Relaxed structures from a DFT study of C on O's site in SrBi2Ta2O9 (Cmc21)

They can include metastable forms and reference structures, such as a clean host or a free molecule. Learned potentials proposed many of the starting structures, and made any amorphous part.

A periodic cell (Bi16CO71Sr8Ta16, charge +5, net moment 1 μB), relaxed in HSE06 with forces of up to 0.28 eV/Å left:
112
Lattice="0 0 -11.1166 0 11.1055 -5.5583 12.5713 -2.7764 0" pbc="T T T"
O 10.499 8.394 -15.461
O 1.741 8.368 -15.422
O 6.261 8.594 -15.219
O 8.673 4.54 -14.089
O 0.039 6.733 -14.103
O 3.972 7.347 -14.094
Ta 10.525 4.18 -13.983
Sr 12.562 6.912 -14.021
Ta 2.075 6.962 -14
Bi 5.16 4.227 -13.63
Bi 7.652 6.844 -13.487
Bi 4.946 9.372 -13.369
O 10.557 2.722 -12.7
O 2.092 5.491 -12.737
O 10.428 8.277 -12.715
O 1.692 2.697 -12.629
O 10.919 5.518 -12.643
O 1.704 8.294 -12.639
O 6.184 2.646 -12.42
O 6.432 5.451 -12.377
O 6.318 8.173 -12.318
Bi 4.453 1.576 -11.816
O 3.928 3.705 -11.49
O 8.654 1.036 -11.38
O 8.683 6.439 -11.314
O 3.949 9.262 -11.318
O 0.005 9.995 -11.321
Sr 12.552 -1.388 -11.239
Ta 10.471 1.369 -11.212
Ta 2.077 4.173 -11.233
O 0.064 4.353 -11.243
Sr 0.013 6.907 -11.218
Ta 10.589 6.964 -11.224
Ta 2.114 9.698 -11.231
Bi 7.502 -1.449 -11.073
Bi 7.761 4.569 -10.788
Bi 5.041 7.033 -10.644
O 2.188 5.614 -9.96
O 2.186 0.059 -9.949
O 10.496 2.821 -9.931
O 10.928 5.589 -9.873
O 1.694 8.371 -9.867
O 10.463 8.378 -9.924
O 10.873 0.006 -9.847
O 1.839 2.781 -9.839
O 5.554 0.374 -9.659
O 6.362 5.596 -9.572
O 6.273 8.414 -9.567
C 5.235 1.206 -8.837
O 8.682 4.606 -8.586
O 8.56 -0.965 -8.47
O 0.081 1.131 -8.479
Ta 1.931 1.354 -8.456
O 4.165 1.69 -8.457
Sr 0.011 4.179 -8.462
O 0.031 6.694 -8.545
Ta 2.075 6.969 -8.457
O 3.967 7.335 -8.542
Ta 10.341 -1.34 -8.445
Ta 10.532 4.189 -8.449
Sr 0.008 9.728 -8.422
Bi 4.955 9.439 -8.017
Bi 7.668 6.732 -7.932
Bi 7.704 1.231 -7.686
Bi 5.056 4.193 -7.658
O 2.191 -0.089 -7.185
O 10.509 2.727 -7.161
O 2.103 5.488 -7.195
O 10.893 -0.041 -7.096
O 1.834 2.718 -7.081
O 10.896 5.529 -7.081
O 1.689 8.284 -7.093
O 10.565 8.307 -7.149
O 6.356 8.287 -6.801
O 6.297 -0.036 -6.705
O 6.375 2.769 -6.729
O 6.332 5.565 -6.72
O 3.93 9.28 -5.885
O 8.671 1.077 -5.8
O 4.015 4.003 -5.796
O 0.043 4.361 -5.756
O 8.662 6.691 -5.83
Sr 0 1.415 -5.664
Ta 10.569 1.397 -5.661
Ta 2.11 4.194 -5.681
Sr 0.016 6.95 -5.657
Ta 10.533 6.952 -5.655
Ta 2.099 9.7 -5.674
O 0.029 9.954 -5.708
Bi 7.518 -1.241 -5.102
Bi 5.171 1.562 -5.126
Bi 7.657 4.409 -5.068
Bi 4.996 7.194 -5.116
O 2.144 0.051 -4.404
O 10.536 2.815 -4.368
O 2.11 5.623 -4.392
O 10.865 0.028 -4.307
O 1.819 2.821 -4.317
O 10.857 5.58 -4.314
O 6.335 0.149 -3.977
O 6.331 2.995 -4.003
O 6.37 5.763 -3.951
O 0.036 1.164 -3.02
Ta 10.46 -1.356 -2.879
O 8.619 -1.05 -2.904
Ta 1.995 1.392 -2.935
Sr 0.018 4.189 -2.861
O 3.963 1.68 -2.787
Bi 7.593 1.233 -2.301
O 2.096 -0.055 -1.609
O 10.909 -0.025 -1.53
O 6.275 -0.117 -1.206

A periodic cell (Bi16CO71Sr8Ta16, charge +4), relaxed in HSE06 with forces of up to 0.18 eV/Å left:
112
Lattice="0 0 -11.1166 0 11.1055 -5.5583 12.5713 -2.7764 0" pbc="T T T"
O 1.719 8.37 -15.418
O 10.553 8.38 -15.449
O 6.224 8.539 -15.147
O 8.677 4.514 -14.12
O 0.035 6.728 -14.086
O 3.95 7.355 -14.077
Ta 10.528 4.18 -13.994
Sr 12.561 6.948 -14.025
Ta 2.063 6.966 -13.996
Bi 5.135 4.232 -13.584
Bi 7.596 6.891 -13.517
Bi 4.91 9.395 -13.354
O 2.084 5.481 -12.753
O 10.553 2.727 -12.684
O 10.444 8.288 -12.713
O 1.7 2.685 -12.62
O 10.917 5.523 -12.647
O 1.692 8.293 -12.63
O 6.175 2.667 -12.397
O 6.424 5.475 -12.379
O 6.301 8.189 -12.315
Bi 4.459 1.548 -11.785
O 3.936 3.746 -11.516
O 8.64 1.044 -11.37
O 8.688 6.465 -11.305
O 3.942 9.246 -11.286
O 0.016 10.011 -11.333
Sr 12.567 -1.389 -11.211
Ta 10.458 1.365 -11.218
Ta 2.082 4.174 -11.235
O 0.068 4.342 -11.235
Sr 0.005 6.897 -11.216
Ta 10.586 6.964 -11.227
Ta 2.106 9.697 -11.226
Bi 7.341 -1.267 -10.929
Bi 7.757 4.607 -10.779
Bi 5.049 7.054 -10.639
O 2.165 0.053 -9.98
O 2.187 5.63 -9.979
O 10.502 2.805 -9.918
O 10.934 5.582 -9.876
O 1.683 8.379 -9.858
O 10.476 8.374 -9.918
O 10.872 -0.005 -9.845
O 5.551 0.218 -9.791
O 1.895 2.793 -9.838
O 6.362 5.617 -9.564
O 6.281 8.429 -9.549
C 5.453 1.128 -8.921
O 8.533 -1.047 -8.551
O 4.312 1.618 -8.617
O 8.684 4.589 -8.591
Ta 10.314 -1.341 -8.46
Ta 2.041 1.349 -8.461
O 0.033 6.669 -8.54
Ta 2.071 6.956 -8.457
O 3.961 7.335 -8.543
O 0.169 1.168 -8.447
Sr 0.011 4.144 -8.45
Ta 10.521 4.173 -8.443
Sr 12.569 6.948 -8.42
Bi 4.953 9.442 -8.033
Bi 7.617 6.787 -7.898
Bi 7.495 1.335 -7.774
Bi 4.985 4.189 -7.642
O 2.27 -0.117 -7.208
O 2.144 5.47 -7.215
O 10.838 -0.04 -7.093
O 1.96 2.698 -7.08
O 10.509 2.736 -7.125
O 10.901 5.526 -7.084
O 1.678 8.263 -7.089
O 10.534 8.306 -7.146
O 6.343 8.334 -6.757
O 6.284 -0.045 -6.665
O 6.338 2.813 -6.692
O 6.28 5.589 -6.728
O 3.921 9.267 -5.878
O 4.026 4.021 -5.756
O 0.089 4.319 -5.795
O 8.665 6.648 -5.807
Sr 0.007 1.434 -5.692
Ta 10.47 1.372 -5.661
Sr 12.567 4.141 -5.659
Ta 2.088 4.197 -5.669
Ta 10.53 6.948 -5.665
Ta 2.089 9.686 -5.681
O 0.027 9.953 -5.74
O 8.642 1.063 -5.631
Bi 7.534 -1.166 -5.131
Bi 5.121 1.582 -5.073
Bi 7.635 4.411 -5.067
Bi 4.977 7.191 -5.125
O 2.147 0.069 -4.424
O 10.588 2.8 -4.355
O 2.105 5.639 -4.399
O 10.916 0.018 -4.307
O 1.829 2.822 -4.303
O 10.875 5.577 -4.316
O 6.31 0.158 -3.965
O 6.327 2.972 -3.965
O 6.359 5.763 -3.957
O 0.042 1.15 -3.001
Ta 10.459 -1.349 -2.885
O 8.635 -1 -2.936
Ta 1.994 1.385 -2.927
Sr 0.007 4.186 -2.868
O 3.966 1.677 -2.796
Bi 7.557 1.277 -2.359
O 2.116 -0.083 -1.633
O 10.913 -0.026 -1.523
O 6.195 -0.043 -1.268

A periodic cell (Bi16CO71Sr8Ta16, charge +3, net moment 1 μB), relaxed in HSE06 with forces of up to 0.28 eV/Å left:
112
Lattice="0 0 -11.1166 0 11.1055 -5.5583 12.5713 -2.7764 0" pbc="T T T"
O 10.562 8.372 -15.451
O 1.705 8.353 -15.429
O 6.199 8.58 -15.186
O 8.678 4.552 -14.077
O 0.031 6.712 -14.091
O 3.947 7.332 -14.128
Ta 10.519 4.176 -13.991
Sr 12.565 6.939 -14.022
Ta 2.063 6.951 -14.014
Bi 5.118 4.242 -13.577
Bi 7.637 6.816 -13.477
Bi 4.943 9.418 -13.368
O 10.557 2.724 -12.685
O 2.084 5.498 -12.722
O 10.43 8.275 -12.71
O 1.683 2.707 -12.622
O 10.935 5.522 -12.646
O 1.696 8.293 -12.644
O 6.16 2.664 -12.386
O 6.421 5.451 -12.359
O 6.294 8.162 -12.338
Bi 4.462 1.548 -11.758
O 3.93 3.745 -11.47
O 8.645 1.041 -11.368
O 8.695 6.415 -11.304
O 3.934 9.239 -11.296
O 0.019 10.017 -11.333
Sr 12.569 -1.388 -11.214
Ta 10.459 1.364 -11.217
Ta 2.075 4.172 -11.231
O 0.061 4.353 -11.21
Sr 0.009 6.894 -11.227
Ta 10.576 6.953 -11.223
Ta 2.093 9.693 -11.227
Bi 7.357 -1.277 -10.958
Bi 7.713 4.54 -10.702
Bi 5.038 7.125 -10.682
O 2.163 0.027 -9.95
O 10.47 2.818 -9.923
O 2.182 5.611 -9.945
O 10.965 5.587 -9.879
O 1.669 8.36 -9.867
O 10.463 8.363 -9.91
O 10.872 -0.002 -9.843
O 5.545 0.281 -9.783
O 1.876 2.775 -9.84
O 6.352 5.7 -9.553
O 6.253 8.488 -9.58
C 5.412 1.145 -8.866
O 8.541 -1.067 -8.573
O 8.719 4.671 -8.606
Ta 10.318 -1.352 -8.463
O 0.154 1.147 -8.457
Ta 2.027 1.345 -8.457
O 4.251 1.573 -8.541
O 0.02 6.659 -8.546
Ta 2.078 6.956 -8.453
O 3.941 7.377 -8.541
Sr 0.02 4.135 -8.425
Ta 10.55 4.178 -8.448
Sr 0.004 9.735 -8.426
Bi 4.953 9.458 -8.059
Bi 5.25 4.164 -7.962
Bi 7.687 6.83 -7.886
Bi 7.478 1.37 -7.8
O 2.247 -0.098 -7.176
O 2.087 5.503 -7.165
O 10.843 -0.055 -7.1
O 1.892 2.708 -7.084
O 10.489 2.74 -7.136
O 10.921 5.521 -7.077
O 1.655 8.275 -7.097
O 10.54 8.296 -7.145
O 6.391 5.532 -6.783
O 6.343 8.331 -6.786
O 6.292 -0.105 -6.7
O 6.39 2.759 -6.567
O 3.914 9.249 -5.88
O 0.028 4.309 -5.757
O 8.677 6.671 -5.818
O 8.659 1.018 -5.683
Sr 0.002 1.45 -5.686
Ta 10.505 1.375 -5.665
O 4.024 3.917 -5.73
Ta 2.189 4.171 -5.692
Sr 0.015 6.881 -5.659
Ta 10.55 6.941 -5.661
Ta 2.091 9.684 -5.686
O 0.027 9.962 -5.731
Bi 7.549 -1.101 -5.157
Bi 5.087 1.678 -5.102
Bi 7.606 4.412 -5.09
Bi 4.975 7.187 -5.13
O 2.138 0.038 -4.387
O 10.533 2.807 -4.352
O 2.104 5.607 -4.38
O 10.876 0.004 -4.295
O 1.803 2.799 -4.31
O 10.879 5.57 -4.314
O 6.337 0.22 -3.988
O 6.353 5.772 -3.961
O 6.31 3.013 -3.923
O 0.035 1.152 -2.993
Ta 10.447 -1.348 -2.875
O 8.627 -0.999 -2.873
Ta 1.993 1.398 -2.932
Sr 0.013 4.18 -2.904
O 3.947 1.7 -2.771
Bi 7.547 1.287 -2.365
O 2.107 -0.062 -1.604
O 10.923 -0.027 -1.516
O 6.194 -0.038 -1.263

A periodic cell (Bi16CO71Sr8Ta16, charge +2), relaxed in HSE06 with forces of up to 0.41 eV/Å left:
112
Lattice="0 0 -11.1166 0 11.1055 -5.5583 12.5713 -2.7764 0" pbc="T T T"
O 1.701 8.366 -15.422
O 10.571 8.376 -15.446
O 6.174 8.595 -15.218
O 8.678 4.555 -14.101
O 0.026 6.732 -14.057
O 3.947 7.31 -14.148
Ta 10.507 4.186 -13.983
Ta 2.06 6.96 -14.015
Sr 12.562 6.956 -14.006
Bi 5.14 4.266 -13.627
Bi 4.944 9.408 -13.358
Bi 7.677 6.737 -13.347
O 10.56 2.737 -12.671
O 2.1 5.507 -12.716
O 10.547 8.326 -12.71
O 1.703 2.716 -12.611
O 10.906 5.548 -12.639
O 1.713 8.298 -12.644
O 6.158 2.647 -12.395
O 6.379 5.412 -12.328
O 6.282 8.147 -12.325
Bi 4.442 1.563 -11.779
O 3.941 3.745 -11.443
O 8.693 6.694 -11.364
O 8.636 1.07 -11.322
O 3.937 9.238 -11.309
O 0.07 10.014 -11.339
Sr 0.005 1.394 -11.215
Ta 10.449 1.372 -11.215
Ta 2.082 4.183 -11.227
O 0.072 4.365 -11.214
Sr 0.004 6.915 -11.224
Ta 10.526 6.966 -11.223
Ta 2.081 9.702 -11.224
Bi 7.342 -1.281 -10.973
Bi 5.051 7.116 -10.718
Bi 7.46 4.122 -10.439
O 2.164 0.04 -9.957
O 5.571 0.27 -9.859
O 10.493 2.806 -9.898
O 2.182 5.619 -9.933
O 10.943 5.6 -9.876
O 1.687 8.369 -9.853
O 10.528 8.384 -9.892
O 10.894 0.001 -9.849
O 1.884 2.793 -9.83
O 6.25 8.498 -9.587
O 6.357 5.788 -9.54
C 5.448 1.085 -8.905
O 8.554 -1.059 -8.57
O 4.277 1.561 -8.616
O 8.702 4.613 -8.569
Ta 10.335 -1.339 -8.466
O 0.186 1.176 -8.454
Ta 2.059 1.351 -8.46
O 0.025 6.667 -8.535
O 3.939 7.387 -8.524
Sr 0.03 4.145 -8.43
Ta 10.546 4.185 -8.449
Ta 2.094 6.955 -8.441
Sr 12.568 6.96 -8.432
Bi 5.33 4.111 -8.141
Bi 4.948 9.461 -8.072
Bi 7.668 6.834 -7.947
Bi 7.489 1.317 -7.788
O 2.285 -0.086 -7.183
O 10.845 -0.027 -7.111
O 1.944 2.716 -7.071
O 10.493 2.764 -7.115
O 2.125 5.504 -7.142
O 10.913 5.536 -7.083
O 1.648 8.278 -7.088
O 10.511 8.307 -7.127
O 6.423 5.487 -6.858
O 6.342 8.315 -6.811
O 6.311 -0.16 -6.719
O 6.349 2.756 -6.64
O 3.905 9.257 -5.89
O 0.013 4.315 -5.776
O 8.676 6.64 -5.793
Sr 12.549 -1.342 -5.698
O 8.662 1.022 -5.692
Ta 10.515 1.388 -5.663
Ta 2.19 4.165 -5.673
Sr 0.012 6.888 -5.656
Ta 10.536 6.945 -5.656
Ta 2.087 9.689 -5.69
O 0.025 9.973 -5.741
O 3.992 3.861 -5.476
Bi 7.544 -1.124 -5.155
Bi 7.599 4.443 -5.16
Bi 5.053 1.732 -5.114
Bi 4.986 7.175 -5.138
O 2.149 0.06 -4.389
O 2.044 5.614 -4.371
O 10.884 0.014 -4.288
O 1.714 2.801 -4.297
O 10.546 2.807 -4.334
O 10.894 5.574 -4.309
O 6.336 0.216 -4.002
O 6.311 5.714 -4.013
O 6.337 2.973 -3.93
Ta 10.451 -1.345 -2.87
O 8.63 -1.004 -2.883
O 0.031 1.146 -2.936
Ta 1.98 1.404 -2.937
Sr 0.007 4.197 -2.889
O 3.936 1.722 -2.803
Bi 7.519 1.284 -2.425
O 2.12 -0.055 -1.607
O 10.915 -0.012 -1.509
O 6.193 -0.054 -1.296

A periodic cell (Bi16CO71Sr8Ta16, charge +1, net moment 1 μB), relaxed in HSE06 with forces of up to 0.37 eV/Å left:
112
Lattice="0 0 -11.1166 0 11.1055 -5.5583 12.5713 -2.7764 0" pbc="T T T"
O 10.433 8.396 -15.502
O 1.667 8.381 -15.406
O 6.263 8.503 -15.117
O 8.655 4.568 -14.152
O 12.546 3.922 -14.088
O 3.919 7.327 -14.141
Ta 10.528 4.177 -13.996
Ta 2.081 6.948 -14.018
Sr 0.02 9.737 -13.978
Bi 5.043 4.01 -13.463
Bi 7.561 6.811 -13.457
Bi 5.021 9.581 -13.489
O 10.471 2.706 -12.739
O 2.097 5.482 -12.747
O 10.477 8.262 -12.736
O 1.685 2.715 -12.628
O 10.877 5.508 -12.628
O 1.672 8.253 -12.623
O 6.309 2.686 -12.395
O 6.251 8.204 -12.363
O 6.322 5.454 -12.348
O 8.662 0.999 -11.356
O 3.925 3.807 -11.376
O 3.924 9.34 -11.383
O 0.015 4.403 -11.317
O 8.646 6.567 -11.342
O 12.565 7.162 -11.262
Sr 0.028 1.386 -11.186
Ta 10.5 1.373 -11.229
Ta 2.064 4.166 -11.233
Sr 0.005 6.934 -11.19
Ta 10.491 6.936 -11.21
Ta 2.067 9.716 -11.248
Bi 7.521 -1.185 -10.767
Bi 7.572 4.379 -10.771
Bi 4.993 7.24 -10.777
Bi 4.931 1.672 -10.608
O 10.481 2.832 -9.959
O 10.906 0.045 -9.864
O 2.169 0.065 -9.948
O 1.757 2.817 -9.854
O 2.089 5.601 -9.947
O 10.882 5.59 -9.86
O 10.471 8.391 -9.944
O 1.739 8.361 -9.843
O 6.339 0.177 -9.583
O 6.167 3.12 -9.641
O 6.301 5.744 -9.608
O 6.226 8.491 -9.587
O 8.666 4.587 -8.598
O 12.564 -1.616 -8.523
O 8.687 -0.857 -8.514
O 0.005 6.699 -8.53
O 3.954 7.166 -8.541
Ta 10.579 -1.374 -8.438
Ta 2.205 1.407 -8.437
Sr 0.037 4.172 -8.414
Ta 10.486 4.168 -8.445
Ta 2.082 6.953 -8.436
Sr 0.003 9.701 -8.433
Bi 5.005 4.481 -8.316
C 4.153 1.728 -8.073
Bi 7.676 0.98 -7.961
Bi 7.646 6.736 -7.874
Bi 5.073 9.506 -7.919
O 5.17 2.163 -7.469
O 2.007 -0.124 -7.183
O 10.451 2.696 -7.188
O 2.08 5.476 -7.164
O 10.474 8.247 -7.179
O 10.908 -0.051 -7.067
O 1.697 2.742 -7.067
O 10.898 5.496 -7.074
O 1.709 8.283 -7.067
O 6.371 5.29 -6.91
O 6.371 -0.196 -6.797
O 6.303 8.159 -6.773
O 8.659 0.964 -5.813
O 8.663 6.521 -5.814
Sr 0.023 1.381 -5.664
Ta 10.512 1.385 -5.66
O 12.527 1.629 -5.728
Ta 2.136 4.137 -5.664
Sr 0.015 6.914 -5.659
Ta 10.529 6.938 -5.665
O 12.569 7.202 -5.731
O 3.936 9.289 -5.731
Ta 2.113 9.706 -5.654
O 3.929 3.808 -5.611
Bi 7.549 -1.17 -5.109
Bi 5.013 7.171 -5.097
Bi 7.641 4.404 -5.022
Bi 4.867 1.571 -4.949
O 2.137 0.062 -4.402
O 10.433 2.845 -4.393
O 2.046 5.63 -4.391
O 10.876 0.03 -4.284
O 1.665 2.805 -4.292
O 10.888 5.599 -4.3
O 6.279 2.903 -4.09
O 6.264 0.114 -3.953
O 6.357 5.728 -4.002
O 8.649 -1.026 -2.963
O 0.025 1.11 -2.97
O 3.912 1.778 -3.003
Ta 10.475 -1.372 -2.885
Ta 2.024 1.386 -2.877
Sr 0.009 4.179 -2.894
Bi 7.544 1.214 -2.347
O 2.112 -0.082 -1.609
O 10.915 -0.06 -1.515
O 6.342 -0.189 -1.249

A periodic cell (Bi16CO71Sr8Ta16), relaxed in HSE06 with forces of up to 0.36 eV/Å left:
112
Lattice="0 0 -11.1166 0 11.1055 -5.5583 12.5713 -2.7764 0" pbc="T T T"
O 10.399 8.406 -15.513
O 1.671 8.392 -15.406
O 6.267 8.494 -15.12
O 12.554 3.925 -14.1
O 8.662 4.572 -14.131
O 3.916 7.323 -14.134
Ta 10.526 4.189 -14.001
Ta 2.079 6.953 -14.022
Sr 0.032 9.768 -13.98
Bi 5.035 3.98 -13.463
Bi 4.995 9.576 -13.457
Bi 7.546 6.811 -13.441
O 10.496 2.715 -12.742
O 2.077 5.492 -12.748
O 10.457 8.266 -12.739
O 1.69 2.722 -12.628
O 10.89 5.516 -12.628
O 1.674 8.272 -12.632
O 6.344 2.707 -12.427
O 6.295 5.454 -12.332
O 6.241 8.188 -12.338
O 8.663 1.012 -11.375
O 3.927 3.829 -11.416
O 3.918 9.36 -11.379
O 0.022 4.399 -11.296
O 8.646 6.583 -11.345
O 12.563 7.179 -11.276
Sr 0.044 1.403 -11.156
Ta 10.502 1.381 -11.232
Ta 2.082 4.174 -11.228
Sr 0.006 6.937 -11.195
Ta 10.485 6.938 -11.215
Ta 2.066 9.728 -11.25
Bi 7.507 4.338 -10.777
Bi 7.535 -1.211 -10.748
Bi 5.011 7.172 -10.729
Bi 4.877 1.585 -10.511
O 2.189 0.082 -9.956
O 10.478 2.842 -9.965
O 2.11 5.619 -9.955
O 10.886 0.06 -9.866
O 10.879 5.598 -9.857
O 1.714 8.374 -9.851
O 10.482 8.397 -9.948
O 1.801 2.82 -9.849
O 6.14 3.082 -9.666
O 6.341 0.162 -9.586
O 6.285 5.711 -9.582
O 6.239 8.47 -9.57
O 8.663 4.565 -8.569
O 12.517 -1.607 -8.548
O 8.666 -0.855 -8.535
O 0.003 6.696 -8.544
O 3.933 7.242 -8.537
Ta 10.568 -1.374 -8.44
Ta 2.325 1.442 -8.41
Sr 0.037 4.159 -8.42
Ta 10.485 4.172 -8.448
Ta 2.075 6.974 -8.438
Sr 0.001 9.718 -8.433
Bi 4.938 4.283 -8.164
C 4.212 1.742 -8.089
Bi 7.63 0.996 -7.96
Bi 7.596 6.683 -7.909
Bi 5.058 9.492 -7.907
O 5.326 2.16 -7.468
O 2.014 -0.086 -7.168
O 10.466 2.7 -7.186
O 2.069 5.486 -7.179
O 10.493 8.252 -7.183
O 10.89 -0.043 -7.062
O 1.661 2.739 -7.053
O 10.907 5.502 -7.075
O 1.689 8.293 -7.069
O 6.377 5.264 -6.856
O 6.367 -0.221 -6.788
O 6.283 8.134 -6.774
O 8.652 0.983 -5.797
O 8.669 6.522 -5.804
Sr 0.028 1.387 -5.678
Ta 10.498 1.388 -5.663
O 12.537 1.64 -5.725
O 3.929 3.838 -5.746
Ta 2.118 4.144 -5.681
Sr 0.012 6.923 -5.66
Ta 10.516 6.946 -5.668
O 3.93 9.292 -5.745
O 0.004 9.998 -5.719
Ta 2.107 9.729 -5.643
Bi 7.54 -1.198 -5.107
Bi 5.021 7.159 -5.095
Bi 4.886 1.537 -4.991
Bi 7.638 4.408 -5.037
O 2.131 0.068 -4.396
O 10.437 2.857 -4.396
O 2.065 5.637 -4.4
O 10.882 0.042 -4.285
O 1.694 2.824 -4.292
O 10.899 5.612 -4.298
O 6.265 2.898 -4.154
O 6.258 0.104 -3.975
O 6.358 5.722 -3.993
O 8.66 -1.034 -2.972
O 0.034 1.128 -2.984
O 3.922 1.774 -3.025
Ta 10.485 -1.368 -2.889
Ta 2.037 1.394 -2.878
Sr 0.012 4.184 -2.894
Bi 7.541 1.204 -2.336
O 2.114 -0.073 -1.615
O 10.922 -0.054 -1.516
O 6.359 -0.211 -1.25

A periodic cell (Bi16CO71Sr8Ta16, charge -1, net moment 1 μB), relaxed in HSE06:
112
Lattice="0 0 -11.1166 0 11.1055 -5.5583 12.5713 -2.7764 0" pbc="T T T"
O 10.437 8.401 -15.522
O 1.684 8.362 -15.422
O 6.276 8.432 -15.15
O 12.567 3.911 -14.105
O 8.658 4.565 -14.075
O 3.91 7.319 -14.097
Ta 10.478 4.18 -14.013
Ta 2.087 6.947 -14.016
Sr 12.565 6.938 -13.997
Bi 5.073 3.974 -13.504
Bi 7.55 6.745 -13.492
Bi 5.033 9.502 -13.5
O 10.487 2.702 -12.741
O 2.076 5.473 -12.736
O 10.485 8.259 -12.748
O 1.693 2.718 -12.627
O 10.901 5.497 -12.631
O 1.67 8.268 -12.634
O 6.375 2.735 -12.407
O 6.268 8.195 -12.351
O 6.294 5.449 -12.334
O 8.644 1.018 -11.363
O 8.66 6.61 -11.399
O 3.905 9.369 -11.39
O 12.563 1.609 -11.292
O 3.924 3.797 -11.315
O 12.567 7.176 -11.314
Sr 12.564 -1.398 -11.215
Ta 10.479 1.38 -11.232
Sr 12.566 4.138 -11.213
Ta 2.097 4.154 -11.233
Ta 10.489 6.929 -11.239
Ta 2.075 9.689 -11.224
Bi 7.536 4.327 -10.752
Bi 7.527 -1.213 -10.734
Bi 5.072 7.104 -10.701
Bi 4.954 1.552 -10.57
O 2.048 0.046 -9.954
O 10.457 2.842 -9.957
O 2.084 5.613 -9.955
O 10.495 8.389 -9.963
O 10.855 0.048 -9.858
O 10.866 5.593 -9.861
O 1.681 8.365 -9.858
O 1.714 2.813 -9.841
O 6.3 0.092 -9.567
O 6.342 2.925 -9.619
O 6.38 5.74 -9.615
O 6.246 8.5 -9.573
O 12.514 -1.643 -8.575
O 3.91 7.326 -8.56
O 8.633 -0.992 -8.54
C 4.02 1.8 -8.508
O 12.562 3.924 -8.542
O 8.65 4.564 -8.514
Ta 10.469 -1.375 -8.447
Ta 2.012 1.374 -8.429
Sr 12.555 1.411 -8.446
Ta 10.48 4.182 -8.447
Ta 2.089 6.946 -8.447
Sr 12.566 6.95 -8.432
Bi 4.929 3.818 -7.966
Bi 7.555 1.174 -7.925
Bi 7.551 6.713 -7.913
Bi 5.043 9.554 -7.929
O 2.04 -0.08 -7.184
O 10.474 2.699 -7.188
O 2.071 5.47 -7.186
O 10.474 8.254 -7.188
O 10.892 -0.051 -7.075
O 1.595 2.717 -7.064
O 10.89 5.5 -7.073
O 1.675 8.273 -7.075
O 6.287 -0.118 -6.797
O 6.33 2.687 -6.753
O 6.255 8.21 -6.79
O 6.33 5.503 -6.681
O 8.654 0.995 -5.808
O 3.878 3.747 -5.827
O 8.664 6.568 -5.774
O 12.56 7.186 -5.755
O 3.915 9.364 -5.787
Ta 10.486 1.381 -5.673
O 12.553 1.653 -5.738
Ta 2.055 4.142 -5.677
Sr 12.567 4.157 -5.651
Ta 10.489 6.937 -5.668
Ta 2.085 9.705 -5.676
Sr 12.548 -1.417 -5.632
Bi 5.034 1.567 -5.18
Bi 7.51 4.343 -5.208
Bi 5.079 7.082 -5.197
Bi 7.539 -1.191 -5.136
O 2.081 0.054 -4.4
O 10.445 2.841 -4.399
O 2.1 5.6 -4.395
O 10.887 0.048 -4.3
O 1.664 2.816 -4.294
O 10.888 5.598 -4.295
O 6.311 0.157 -4.027
O 6.24 2.919 -4.045
O 6.288 5.649 -3.979
O 8.661 -1.036 -3.054
O 12.568 -1.635 -2.974
O 3.914 1.756 -3.035
Ta 10.489 -1.382 -2.897
Ta 2.088 1.396 -2.896
Sr 12.568 1.402 -2.867
Bi 7.547 1.237 -2.357
O 2.083 -0.075 -1.628
O 10.875 -0.055 -1.519
O 6.379 -0.181 -1.283
